Formula, Space group, Method, Remark, Result, measured
RhSn intermetallic, P63/mmc, the RPA on formation and cohesion (on PBEsol's orbitals), from white Sn, formation energy from exact exchange plus RPA correlation (EXX+RPA) -0.52 eV/atom, -
Ruddlesden-Popper Ba2O4Zr, -, the RPA on formation and cohesion (on PBEsol's orbitals), from hcp Zr, formation energy from exact exchange plus RPA correlation (EXX+RPA) -3.35 eV/atom, -
γ''-NbNi3, -, the RPA on formation and cohesion (on PBEsol's orbitals), -, formation energy from exact exchange plus RPA correlation (EXX+RPA) -0.27 eV/atom, "NbNi3 (Pmmn): formation enthalpy -130 kJ/mol (give or take 0.049, by calorimetry)"
RhIrAl2 intermetallic, Fm-3m, the RPA on formation and cohesion (on PBE's orbitals), -, formation energy from exact exchange plus RPA correlation (EXX+RPA) -1.04 eV/atom; E_coh (RPA) 5.79 eV/atom, -